Simulation summary

GW (G0W0@PBE) run on ZrTiCo2As2 [P-4m2, #115] finished: calculated band-gap energy = 1.31 eV
LDA run on Ge3SnS2Te2 [P4/mmm, #123], at 2 GPa finished: calculated band-gap energy = 0.00 eV
PBE run on ScIn2P2Bi [P-6m2, #187] finished: calculated band-gap energy = 0.00 eV
GW (G0W0@PBE) run on SnSe [P63mc] finished: calculated band-gap energy = 0.89 eV [lab value: SnSe (Pnma): band gap 0.9 eV (indirect)]
HSE06 run on silver iodide (AgI) [F-43m, #216], +3% biaxial strain in the (001) plane finished: calculated band-gap energy = 2.44 eV [lab value: unstrained AgI (zincblende, F-43m): band gap 2.8 eV]
r2SCAN run on Hf2ZrTi2N5 [Imm2, #44], -1.6% biaxial strain in the (100) plane finished: calculated band-gap energy = 0.00 eV
PBE run on LiCuH2 [I-42d] finished: calculated band-gap energy = 1.86 eV
HSE06@PBE run on ordered Si0.5Ge0.5 [I-4m2, #119], +3% uniaxial strain along [110], other dimensions held finished: calculated band-gap energy = 0.91 eV [lab value: Si0.5Ge0.5 (alloy, amorphous): optical gap 1.45 eV (film, hydrogenated a-Si,Ge:H, about 50 at.% Ge, glow discharge, Tauc plot)]
PBE run on CaHfNi2C2 [P-4m2], -1% biaxial strain in the (001) plane finished: calculated band-gap energy = 0.00 eV
PBE run on Li2TaNbO6 [R3, #146], R3 order with 60% unlike pairs finished: calculated band-gap energy = 2.30 eV
r2SCAN run on BAl5N5P [P3m1, #156] finished: calculated band-gap energy = 1.85 eV
PBE run on GaAl2N3 [P3m1, #156] finished: calculated band-gap energy = 2.96 eV [lab value: GaAl2N3 (alloy, P63mc): band gap 4.87 eV (film, optical transmittance and reflectance)]
HSE06@PBE run on WMo3Te8 [Pmm2], +1.6% biaxial strain in the (010) plane finished: calculated band-gap energy = 1.05 eV
HSE06@PBE run on NaLaSn2O6 [Fm-3m, #225] finished: calculated band-gap energy = 3.04 eV
PBEsol run on α-NaMnO2 [C2/m] (remark: not the ground state) finished: calculated band-gap energy = 0.75 eV
r2SCAN run on Hf3VWC5 [R3m, #160], on the lattice of Ti3VWC5 finished: calculated band-gap energy = 0.00 eV